Simulation summary

Ba2WO5 (P4mm)
functional: r2SCAN, of the electrons alone, at long wavelengths
refr. index: 1.903
birefringence magnitude: 0.091

In2Hg3Se5I2 (P1, No. 1)
functional: r2SCAN+rVV10
density: 6.57 g/cm³
cohesive energy: 2.44 eV per atom

Cs3Ni2P2 (C2/m)
functional: r2SCAN+rVV10
formation energy per atom: -0.45 eV per atom

CaMg2Ga2N4 (Cm)
functional: hybrid DFT (HSE06)
calculated band gap: 2.87 eV

Rh3ThB (P-6m2, No. 187)
functional: DFT (r2SCAN)
total magnetic moment per atom: 0.00 μB/atom

Sc7CoCl12 (R-3, No. 148)
functional: r2SCAN+rVV10
average volume per atom: 22.7 Å³/atom

chalcopyrite AlAgS2 (I-42d, No. 122)
functional: DD-r2SCANH with spin-orbit coupling
calculated band gap: 3.89 eV
expt.: band gap = 3.13 eV (single crystal, room-temperature gap)

GaInLi (Cmcm, No. 63)
functional: DFT (r2SCAN)
spectral bandwidth of optical hyperbolicity: 0.00 eV
metric chroma (C*): 2
CIELAB lightness: 89
a*: 2
color coordinate b*: -1
smallest eigenvalue of the plasma frequency tensor: 6.56 eV

InI (Cmcm, No. 63)
functional: HSE06+D3
calculated band gap: 1.39 eV

CaBeAsF (P4/nmm)
functional: DFT (r2SCAN)
total magnetic moment per atom: 0.00 μB/atom

Sr5Ag6Te2 (R-3m), wavelength: 633, thickness: 10
functional: r2SCAN+rVV10
metric chroma (C*): 27
solar absorption efficiency of a flat surface: 50 %
light transmittance τ_v of a layer of thickness 10 nm under daylight illumination: 59 %
spectral bandwidth of optical hyperbolicity: 0.57 eV
ΔR between polarizations at 633 nm: 31 points

SrO2H2 (P-3m1, No. 164)
functional: optB86b-vdW
average volume per atom: 12.7 Å³/atom

ZnPb2TeO6 (R3, No. 146)
functional: DFT (r2SCAN)
total magnetic moment per atom: 0.00 μB/atom

Y2GeO5 (C2/c)
functional: GW (G0W0 from r2SCAN)
calculated band gap: 6.59 eV

ordered Ga0.5Al1.5O3 (R3, No. 146)
functional: DFT (r2SCAN)
average volume per atom: 8.8 Å³/atom

CaY2C6 (C2/m), wavelength: 532, thickness: 10
functional: PBEsol, from the optical spectrum
plasma frequency of the Drude term: 4.85 eV

Na2KB3O6 (C2/c, No. 15)
functional: DFT (r2SCAN)
average volume per atom: 11.9 Å³/atom

Al2NaGe (I4/mmm, No. 139)
functional: DFT (r2SCAN)
ratio of the second-smallest to the smallest plasma frequency: 11.2

SnPbO3 (R3c, No. 161)
functional: DFT (r2SCAN)
formation energy per atom: -1.57 eV per atom

SnCdK2S4 (P2/m, No. 10)
functional: PET-OMAD
MLIP-predicted thermal pressure coefficient αK_T at room temperature: 2.53 MPa/K

SrB2O3F2 (P321, No. 150)
functional: DFT (r2SCAN)
total magnetic moment per atom: 0.00 μB/atom

U2Zr3SnSb3 (P63/mcm)
functional: DFT (r2SCAN)
max. atomic moment: 2.39 μB
net magnetization: 0.00 T
absolute value of the spin polarization at E_F: 0.0 %
energy gain of the FM state over the most stable alternative spin configuration: -8.3 meV per magnetic atom

BaCN2 (P63/mmc)
functional: DFT-PBEsol
density: 3.70 g/cm³
expt.: BaCN2 (orthorhombic, Pn21a or Pnma): density = 3.11 g/cm³ (single crystal, X-ray density, X-ray diffraction)

AuLiSb (F-43m, No. 216)
functional: DFT (r2SCAN)
smallest eigenvalue of the plasma frequency tensor: 6.33 eV
solar absorption efficiency of a flat surface: 35 %
LSPR quality factor −ε′/ε″ (λ = 633 nm): 1.98
reflectance R at λ = 633 nm: 74 %
light transmittance τ_v of a layer of thickness 10 nm under daylight illumination: 74 %